Computed values

[PET-OMat-S (machine-learned potential)] Fe7Ni (Pmmm), -1% biaxial strain in the (100) plane: mean atomic volume = 11 Å3/atom
[GFN1-xTB (tight binding)] orthorhombic TiSe2 (Pbcn) (remark: doubtful: it relaxed to a cell whose proportions differ from the given one's by over 8%): mean atomic volume = 20 Å3/atom; vs lab value: TiSe2 (P-3m1): volume 21.60 Å³/atom (diffraction)
[PET-OMat-S (machine-learned potential)] trigonal BaYCu2Si2 (P-3m1): mean atomic volume = 22 Å3/atom
[OFR2] trigonal W2RuNi2Si4 (P3m1): mean atomic volume = 15 Å3/atom
[PBEsol] orthorhombic Ag3TeF8 (C222): mean atomic volume = 18 Å3/atom
[GAM] trigonal ordered CdBe2Se1.5Te1.5 (P3m1), +2.4% isotropic strain within the (0001) plane: mean atomic volume = 26 Å3/atom
[PBEsol] hexagonal Ti4AuC2As (P-6m2), +1.5% strain applied along the [11-20] axis: mean atomic volume = 13 Å3/atom
[OFR2] A15 Nb3Si (Pm-3n): mean atomic volume = 16 Å3/atom; vs lab value: Nb3Si (Pm-3m): volume 18.79 Å³/atom (diffraction)
[HSE06] tetragonal AgCdPS4 (I-4): mean atomic volume = 25 Å3/atom
[HSE06] tetragonal MgTa2O6 (P42/mnm): mean atomic volume = 11 Å3/atom; vs lab value: volume 11.38 Å³/atom (diffraction)
[r2SCAN] tetragonal YSbS (P4/nmm): mean atomic volume = 24 Å3/atom
[PBEsol] tetragonal Au2NiIn (I4/mmm): mean atomic volume = 16 Å3/atom
[r2SCAN] monoclinic ordered RbSr0.5Ca0.5As0.5P0.5 (Pm), -1.5% strain applied along the [100] axis: mean atomic volume = 36 Å3/atom
[r2SCAN] trigonal AlSiSb (P3m1), -1.5% isotropic strain within the (11-20) plane: mean atomic volume = 26 Å3/atom
[r2SCAN+rVV10] NbTiPt2S8 (C2/m): mean atomic volume = 19 Å3/atom
[PET-MAD-S 1.6 (machine-learned potential)] tetragonal ordered Mg2Sc3Hf0.5Zr0.5 (I4/mmm): mean atomic volume = 24 Å3/atom